According to PBE+D3(BJ), a freestanding sheet of monoclinic SnHgSe2 [Cm, no. 8] (1 layer) has an EA of 4.26 eV.
According to r2SCAN+D3(BJ), monoclinic Bi2Sb4Se6Te3 [C2/m, no. 12] has an a of 19.89 angstrom, a b-axis lattice constant of 4.148 angstrom, a c-axis length of 13.77 angstrom, a ρ of 6.614 g/cm³, an average nearest-neighbor distance ⟨d_NN⟩ of 2.866 angstrom and a lattice parameter β (conventional cell) of 128.9 degrees.
According to r²SCAN, a (001) slab of tetragonal BaMoS4 [I41/a, no. 88] (12.2 Å film) has an E_vac − E_VBM of 6.05 eV.
According to MACE-MPA-0 (machine-learned potential), a neutral Ge vacancy (V_Ge) (next to 1 Ge and 3 Sn) in trigonal SnGeSi [P3m1, no. 156] (24-atom cell, from the pure elements) has an E_f of 0.93 eV.
According to r²SCAN, tetragonal AgSbSe2 [P4/mmm, no. 123] has an a of 4.084 angstrom, a c-axis length of 5.639 angstrom, a ρ of 6.843 g/cm³, an average nearest-neighbor distance ⟨d_NN⟩ of 2.820 angstrom and a Se–neighbour distance averaged over the 6 closest atoms of 2.865 angstrom. In experiments on AgSbSe2 (halite, Fm-3m), the density is 6.6 g/cm³.
According to PBE, rhombohedral ScAlO3 [R-3c, no. 167] has a volume per atom of 9.7 Å³/atom. Experiment gives ScAlO3 (Pnma) a volume of 9.30 Å³/atom (diffraction).
At the rigid-ion Morse (force field) level, trigonal TiSiO4 [P321, no. 150] shows a volume per atom of 18.8 Å³/atom.
At the PBEsol level, a freestanding sheet of MoTe2 shows an EA of 3.73 eV.
According to MACE-MPA-0 (machine-learned potential), the (11-20) surface of Li2CdZnP2 [R3m] (6.3 Å film) has a surface energy per unit area of 0.55 J m⁻².
At the PET-OMAD-S (machine-learned potential) level, rhombohedral GeBiTe2 [R-3m, no. 166] shows a compression modulus of 52 GPa.
At the LDA level, Pb incorporated on the Sb sublattice (Pb_Sb) in trigonal Cs3Sb2Cl9 [P321, no. 150] (1 in 4) shows a calculated largest eigenvalue gap in the neighborhood of the Fermi level of 1.879 eV and a calculated ε(lowest unoccupied) − ε(highest occupied) of 0.000 eV. Measurements on undoped Cs3Sb2Cl9 (P321) find an optical gap of 2.86 eV (single crystal, 295 K, UV-vis absorption edge).
According to PBEsol, YInGa4Al2N8 [Pm] has a ρ of 5.447 g/cm³, an average nearest-neighbor distance ⟨d_NN⟩ of 1.944 angstrom, an a of 5.700 angstrom, a b-axis lattice constant of 3.267 angstrom, a c-axis length of 10.62 angstrom and a lattice parameter β (conventional cell) of 90.24 degrees.